First-principles data

Ba4ZnCd in Cmmm, -1.5% biaxial strain in the (001) plane; hybrid DFT (HSE06); computed band-gap energy 0.0 eV
K2CdTe2 in Ibam; PET-OMAD-S+D3(BJ) (machine-learned potential); E_f -0.8 eV per atom
Sr2CAs2ClBr in Cm; hybrid DFT (HSE06); computed band-gap energy 1.8 eV
Cs3CuF6 in P-1; DFT (r2SCAN); min. optical phonon freq. at Γ (imag. as negative) 30.32 cm⁻¹
ordered Cd₀.₂₅Zn₀.₇₅Se₀.₂₅Te₀.₇₅ in No. 160; BEEF-vdW; E_f -0.5 eV per atom
Ga₂SeTe₂ in No. 166; rVV10; compression modulus 41 GPa [observed: Ga2SeTe2 (defect zincblende, periodic 2D vacancy structures, F-43m): bulk modulus 45 GPa (powder, 300 K, high-pressure X-ray diffraction in diamond anvil cell)]
Cu2NiCo in P4/mmm; hybrid DFT (HSE06) (remark: without LO-TO splitting); highest Γ-point phonon frequency 264 cm⁻¹
TaBSe in No. 166; DFT-LDA; density of electronic states g(E) within roughly 0.2 eV on either side of the Fermi level 0.205 states/eV per atom
Hf2Si in I4/mcm, +2% uniaxial strain along [110]; DFT (r2SCAN); density of electronic states g(E) within roughly 0.2 eV on either side of the Fermi level 0.332 states/eV per atom; strain energy 5.392 meV per atom; uniaxial normal stress (compression negative) 4.632 GPa
ordered Sc₀.₂₅Ga₀.₅Al₀.₂₅N in No. 65, +1% biaxial strain in the (010) plane; PET-MAD-S 1.6 (machine-learned potential); atomic volume 10 Å3/atom
CsZnP in No. 194; SCAN; E_f -0.5 eV per atom
ScCu₂GaO₄ in No. 164, +0.75% biaxial strain in the (0001) plane; TASK; computed band-gap energy 1.9 eV
ordered Y₂In₀.₅Al₀.₅ in No. 187; HSE12; compression modulus 58 GPa
LaBiAl2O6 in Imm2; DFT (r2SCAN) (remark: without LO-TO splitting); highest Γ-point phonon frequency 763 cm⁻¹
rock-salt lead selenide, +1.8% shear strain between [001] and [110]; DFT (r2SCAN); strain energy 0.545 meV per atom; stress in shear 0.329 GPa
Mg₂LaHgP₃ in No. 194; CHGNet 0.3.0 (machine-learned potential); atomic volume 24 Å3/atom
stannite-type copper magnesium tin sulfide; PET-MAD-S 1.6 (machine-learned potential) (remark: doubtful); direction-averaged lattice contribution to the thermal conductivity at 300 K 4.589 W m-1 K-1; κL perpendicular to c at 300 K 4.535 W m-1 K-1; lattice thermal conductivity parallel to c (300 K) 4.697 W m-1 K-1; isotopically pure lattice thermal conductivity κ_pure at 300 K, averaged over x, y and z 4.627 W m-1 K-1
BaRu₂Sn₂ in No. 139; SevenNet-l3i5 (machine-learned potential); E_f -0.2 eV per atom
Sn₄BN₃ in No. 221; hybrid DFT (HSE06); E_f 0.7 eV per atom
MoWO4 in P-421m; DFT-LDA; atomic volume 11 Å3/atom
cubic calcium metasilicate perovskite in No. 221; DFT (PBEsol); atomic volume 9 Å3/atom [observed: CaSiO3 (P-1): volume 13.23 Å³/atom (diffraction)]
Ag2CdSnSe4 in I-42m, +3% biaxial strain in the (110) plane; DFT (PBEsol); strain energy 11.13 meV per atom; average in-plane stress (tensile positive) 2.212 GPa
CaMgLaAg in F-43m; DFT (r2SCAN); length of lattice vector a 7.701 Å; crystal density 4.526 g/cc; mean nearest-neighbor separation 3.334 Å
InAsO4 in I41/amd; DFT (r2SCAN); CBM effective mass 0.25 mₑ
tantalum disilicide (TaSi₂) in No. 70, +6.75% shear strain between [100] and [001]; optB88-vdW; density of electronic states g(E) within roughly 0.2 eV on either side of the Fermi level 0.294 states/eV per atom
Zr₃Sn in No. 63; DFT (r2SCAN); crystal density 7.309 g/cc; mean nearest-neighbor separation 3.033 Å; length of lattice vector a 6.114 Å; unit cell dimension b 11.31 Å; unit cell dimension c 5.155 Å; ⟨dNN⟩ (Zr site, 12-fold coordination) 3.167 Å
HfNbMo₂N₄ in No. 10, on the lattice of HfZrMo2N4; hybrid DFT (HSE06); computed band-gap energy 0.0 eV
CaPd₂Zn₂ in No. 139; hybrid DFT (HSE06); atomic volume 19 Å3/atom
In3Al2AsSb4 in R3m; sX-LDA (remark: doubtful: the gap is so narrow that the bands may be crossed or inverted); computed band-gap energy 0.1 eV
Ru2GeAl in P4/mmm, on the lattice of Ru2GeSn; hybrid DFT (HSE06); density of electronic states g(E) within roughly 0.2 eV on either side of the Fermi level 0.225 states/eV per atom; average electron speed at the Fermi level 8.627 10⁵ m/s
ordered Mg₀.₅Zn₀.₅Se in No. 166, -2.4% biaxial strain in the (10-10) plane; DFT (r2SCAN); unit cell dimension c 18.23 Å; crystal density 5.389 g/cc; mean nearest-neighbor separation 2.622 Å; minimum distance from Zn to its nearest neighbors 2.598 Å; maximum first-shell Zn–neighbour separation r_max 2.753 Å; (101̄0) out-of-plane strain 2.021 %
ordered Pd₂Ge₀.₅Si₀.₅ in No. 99; hybrid DFT (HSE06); density of electronic states g(E) within roughly 0.2 eV on either side of the Fermi level 0.128 states/eV per atom; arithmetic mean of the Voigt and Reuss shear moduli 51.19 GPa; E_Hill 139.4 GPa; second-order elastic constant C11 197.8 GPa; second-order elastic constant C12 160.1 GPa; second-order elastic constant C13 124.1 GPa